Simulation summary

crystal  space group  observed  method  result
Mn2ZnGa  P4/mmm  -  PBE  theoretical band gap 0.00 eV
Mo3Fe2GeN  Fd-3m  -  LDA  V/N 11.7 Å³/atom
SmNi2Zn  Pmma  -  PBE  V/N 16.9 Å³/atom
Tl2NiMnO6  Fm-3m  -  PBE  total magnetic moment per atom 0.38 μ_B/atom
CsAgH2  C2/c  -  r²SCAN  theoretical minimum vertical gap between the valence and conduction bands 2.46 eV
LiPd3NbTe4  P-43m  -  PBE  D_calc 6.35 g/cc; energy relative to competing phases 79 meV per atom; cohesive energy 3.70 eV atom⁻¹; N(E_F) 1.40 per eV per atom
Cs2CuF6  I4/mmm  -  r²SCAN+rVV10  modulus of rigidity 7 GPa; elastic modulus (E) 19 GPa
CoMn2OsO6  P1  -  r²SCAN+U  V/N 10.8 Å³/atom
LiAs3Se5  P-1  -  r²SCAN  enthalpy of formation -0.31 eV atom⁻¹
perovskite YCrO3  -  -  PBEsol+DMFT at 600 K  spectral weight on magnetic ions normalised to the total at the poorer edge of the DMFT energy gap, assigned 0 if there is no gap or a broad band sets it 77 %; mean long-time local moment on chromium in dynamical mean-field theory 2.9 Bohr magnetons
KBrF6  R-3m  -  HSE06  theoretical band gap 4.97 eV
NiMnWO6  P4_2nm  -  r²SCAN+U  D_calc 7.10 g/cc
Li2MgSi  F-43m  -  HSE06  total magnetic moment per atom 0.00 μ_B/atom
BeCm2TiO6  R3  -  r²SCAN  V/N 12.4 Å³/atom
La4Ag6O4Se5  I4/mmm  -  a Pourbaix diagram (r²SCAN, with tabulated energies of ions and oxides)  peak proportion of atoms other than oxygen and hydrogen passing into solution or the gas phase in the −0.7 to 0.7 V window at pH 7 60 %; PBR based on oxygen-containing solid products at the largest decomposition driving force (pH 7, −0.7 to 0.7 V) 0.0; maximum Pourbaix decomposition energy at pH 7 from −0.7 to 0.7 V 0.36 eV atom⁻¹
VO(AsO4)  P1  VO(AsO4) (P21/c): volume 11.92 Å³/atom (298 K, diffraction)  r²SCAN  V/N 12.9 Å³/atom